We ran BLYP on hexagonal diamond Si [P63/mmc] and found that its theoretical energy band gap is 0.8 eV. In the lab, Si (P63/mmc) shows a band gap of 1.2 eV (4-layer polytype, optical transmission).
We ran BEEF-vdW on the (110) face of Mg5Pd4Sn [P4/mmm, #123] (4.4 Å thick film) and found that its E_vac − EF is 4.1 eV.
When MgPdAu6 [I4/mmm, #139] is calculated with EAM (force field), the Hill shear modulus is 28.13 GPa, the isotropic Young's modulus in the Voigt–Reuss–Hill (VRH) scheme is 79.29 GPa, the C11 is 162.8 GPa, the C12 is 135.9 GPa, the C13 is 136.4 GPa and the C33 is 166.8 GPa.
When the (100) surface of Rb2AgCl7 [C2/m] (10.0 Å film) is calculated with DFT-HSE06, the CBM depth below vacuum is 5.0 eV.
When a nanosheet of TiS2 [R3m, #160] (number of layers: 5) is calculated with r2SCAN+D3(BJ), the cleavage energy is 0.4 J m⁻².
When IrPt8 [I4/mmm, #139] is calculated with v2-sregTM, the electronic DOS in a window of about ±0.2 eV centered on the Fermi energy is 1.781 states/eV per atom.
When HfZrVS6 [P312, #149] is calculated with DFT (LDA), the theoretical energy band gap is 0.0 eV.
When the (010) surface of MnPt3Cu [Cmcm] (9.2 Å film) is calculated with DFT-r2SCAN (remark: not the ground state), the specific surface energy is 1.7 J m⁻².
When the (010) surface of VWMo2Si8 [Cmm2] (3.9 Å film) is calculated with r2SCAN+rVV10+SOC, the specific surface energy is 2.7 J m⁻².
When a (001)-oriented film of MoRu6 (thickness ≈ 12 Å, indexed as {210} in the underlying cubic cell, Ni substituted for the outermost Ru) is calculated with HISS, the E_vac − EF is 4.4 eV.
When the (110) face of TaRu5Si4 [P4/mmm, #123] (4.1 Å thick film) is calculated with SOGGA, the E_vac − EF is 4.8 eV.
When a neutral missing selenium atom (V_{Se}) (2-fold site) in Al2Se3 [I4_1md, #109] (supercell of 30 atoms, under aluminum-rich conditions) is calculated with DFT-r2SCAN, the ΔEf is 1.9 eV.
We ran DFT-r2SCAN on Mo2RhPt [P4/mmm] and found that its electronic DOS in a window of about ±0.4 eV centered on the Fermi energy is 0.685 states/eV per atom.
When Ga13Si2Al5B5As25 [P1, #1] (pair in the far arrangement) is calculated with DFT-PBEsol (remark: doubtful: the reference from which the result counts may be unsound), the pair interaction energy E_int (negative values indicate attraction) is 0.264 eV.
When a strontium atom occupying a cadmium lattice site (Sr_{Cd}) in B1 CdS (1 in every 16 substituted) is calculated with DFT-HSE06, the theoretical largest gap near EF is 1.180 eV and the theoretical occupied-unoccupied gap is 1.180 eV. When undoped CdS (P63mc) is measured, the band gap is 2.42 eV.
When the (11-20) face of Ag4CuIn3 [P3m1, #156] (6.1 Å thick film) is calculated with DFT-r2SCAN, the mean NN distance is 2.715 Å, the slab thickness d between the centres of the outermost atoms is 5.253 Å and the separation of the closest pair of atoms is 2.458 Å.
When MnGa12 [Im-3, #204] is calculated with MACE-MPA-0 (machine-learned potential) (remark: without LO-TO splitting), the highest optical phonon frequency at Γ is 158 cm^-1.
When TiRh4Al5 [P4/mmm] is calculated with DFT-r2SCAN, the V/N is 14 Å³/atom.
When AlGaGe2S6 [P312, #149] is calculated with rev-vdW-DF2, the lowest photon energy hν with α ≥ 10 μm⁻¹ is 2.080 eV, the R at 589 nm is 34.86 %, the RI at 589 nm is 3.807, the extinction coefficient at 589 nm is 0.520, the RI at 193 nm is 2.381 and the extinction coefficient at 193 nm is 1.913.
When Ru substituting for Ga in zinc-blende GaSb [F-43m] (1 in 16) is calculated with DFT-PBEsol (remark: doubtful), the total magnetic moment per cell is 0.400 Bohr magnetons and the largest single-site spin moment (m_max) is 0.158 Bohr magnetons.
When a carbon atom occupying a boron lattice site (C_{B}) in YIr4B4 [P4_2/n, #86] (1 in every 16 substituted) is calculated with DFT-r2SCAN, the electronic DOS in a window of about ±0.4 eV centered on the Fermi energy is 0.280 states/eV per atom.
We ran DFT-r2SCAN on Ti5Al2C3 [R-3m] and found that its electronic DOS in a window of about ±0.4 eV centered on the Fermi energy is 0.327 states/eV per atom.
We ran rVV10 on a lead atom occupying an arsenic lattice site (Pb_{As}) (site 1 of 3) in SbAs3Te6 [P2_1/m, #11] (1 in every 12 substituted) and found that its substitution energy is -0.1 eV.
When the (101) face of Ti3Ir2Pt [P4/mmm, #123] (11.1 Å thick film) is calculated with r2SCAN+SOC (remark: doubtful: it includes the strain energy of another functional's geometry), the specific surface energy is 2.4 J m⁻².
We ran DFT (LDA) on the (110) face of YScPt2 [Fm-3m, #225] (9.5 Å thick film) and found that its E_vac − EF is 3.5 eV.
When a manganese atom occupying a ruthenium lattice site (Mn_{Ru}) in OsRuP4 [P2/m, #10] (1 in every 8 substituted) is calculated with PBEsol+DMFT, the maximum dynamically screened moment of a d shell in the paramagnetic state is 1.560 Bohr magnetons and the largest instantaneous d-shell moment m_inst is 2.227 Bohr magnetons.
We ran DFT-HSE06 on the (100) face of LaRuIrB2 [I-4m2, #119] (7.8 Å thick film) and found that its electronic DOS in a window of about ±0.2 eV centered on the Fermi energy is 0.355 states/eV per atom.
We ran DFT-r2SCAN on a (100) film of VW (about 8 Å thick, with Zr for the outermost V) and found that its electronic DOS in a window of about ±0.2 eV centered on the Fermi energy is 1.099 states/eV per atom.
We ran PET-MAD-S 1.6 (machine-learned potential) on Cs2RbIn9 [I-4m2, #119] and found that its E_form is -0.3 eV atom⁻¹.
When a neutral Sb interstitial in Sb3Se2 [R-3m] (35-atom cell, Sb-rich) is calculated with rVV10, the ΔEf is 0.7 eV.
When the (110) surface of IrCuO4 [I41md] (6.6 Å film) is calculated with DFT-PBEsol, the specific surface energy is 1.4 J m⁻².
When a tantalum atom occupying a zirconium lattice site (Ta_{Zr}) in Zr2V3Cr [R-3m, #166] (1 in every 8 substituted) is calculated with PET-MAD-S 1.6 (machine-learned potential), the substitution energy is -0.4 eV.